Calculated properties

crystal & symmetry & system & experimental value & theory & remark & result \\
\hline
Cs₂NaNbOF₅ & I4mm & - & - & SevenNet-0 (machine-learned potential) & - & shear modulus (VRH average) 16.62 GPa; isotropic Young's modulus in the Voigt–Reuss–Hill (VRH) scheme 43.44 GPa; C11 59.49 GPa; C12 23.00 GPa; C13 28.23 GPa; C33 59.07 GPa \\
MnAu₂Sn & Fm3̄m & uniaxial [111] strain of +1.5% & - & MACE-MPA-0 (machine-learned potential) & - & strain energy per atom 0.511 meV per atom; uniaxial stress (+ tensile, − compressive) 0.531 GPa \\
SnPb₄Se₅ & R3̄m & uniaxial [11̄00] strain of +1.2% & - & DFT (PBEsol) & - & mean atomic volume 28.1 A^3/atom \\
TiFe2Si & Fm-3m & on the lattice of TiFe2Ge & TiFe2Si (full Heusler L2_1, Fm-3m): band gap = 0.4 eV (film, 300 K, optical absorption) & AM05 & - & calculated bandgap energy 0.27 eV \\
In4P2BiSb & Pmm2 & -0.5% uniaxial strain along [100] & - & r2SCAN meta-GGA & - & strain energy per atom 0.177 meV per atom; uniaxial stress (+ tensile, − compressive) -0.352 GPa \\
MgZn3Po4 & P-43m & - & - & PET-MAD-S 1.6+D3(BJ) (machine-learned potential) & - & shear modulus (VRH average) 14.30 GPa; isotropic Young's modulus in the Voigt–Reuss–Hill (VRH) scheme 38.31 GPa; C11 52.05 GPa; C12 33.53 GPa; C44 19.15 GPa; ν_VRH 0.339 \\
CuV₃O₈ & C2/m & (010)-plane biaxial strain: +1%, cell clamped out of plane & - & HSE06 hybrid DFT & doubtful & maximum local spin moment 0.958 μ_B \\
MgCdHg₂Te₄ & P3m1 & - & - & HSE06 hybrid DFT & - & density ρ 6.220 g/cm^3; mean distance to the closest neighbouring atom 2.827 angstrom; unit cell dimension a 4.624 angstrom; c-axis length 30.23 angstrom; average Te-site bond length (4 nearest neighbors) 2.832 angstrom \\
Mo₆IrRh & Pm3̄ & - & - & MGGAC & - & near-Fermi-level density of states (DOS, window half-width ≈ 0.2 eV) 1.227 states/eV per atom \\
Pt₂Si & I4/mmm & uniaxial [110] strain of -2% & unstrained Pt2Si (I4/mmm): volume = 15.49 Å³/atom (diffraction) & HSE06 hybrid DFT & - & mean atomic volume 15.2 A^3/atom \\
Ti₂Ru & P3̄m1 & - & - & r2SCAN meta-GGA & - & near-Fermi-level density of states (DOS, window half-width ≈ 0.2 eV) 0.620 states/eV per atom; spin polarization P close to the Fermi level 6.79 %; maximum local spin moment 1.277 μ_B \\
CaBiF6 & R-3 & - & - & WC & doubtful: the average over energy may be far from the value at the Fermi level itself, and can even change the other way & near-Fermi-level density of states (DOS, window half-width ≈ 0.4 eV) 0.341 states/eV per atom \\
S & P21/c & +2% biaxial strain in the (010) plane & - & rev-vdW-DF2 & - & strain energy per atom 0.521 meV per atom; mean in-plane stress (negative in compression) 0.323 GPa \\
BiSeCl & P2₁/m & - & - & DFT-LDA & - & formation energy from the elements -0.71 eV/atom \\
Ge3Si6C & R3m & +1% biaxial strain in the (0001) plane & - & GFN1-xTB (tight binding) & - & near-Fermi-level density of states (DOS, window half-width ≈ 0.2 eV) 0.073 states/eV per atom \\
C₇H₇ClO₄ & P1̄ & (010)-plane biaxial strain: +1.5% & - & rVV10 & doubtful & harmonic mean of the directional hole effective masses 4.954 m0 \\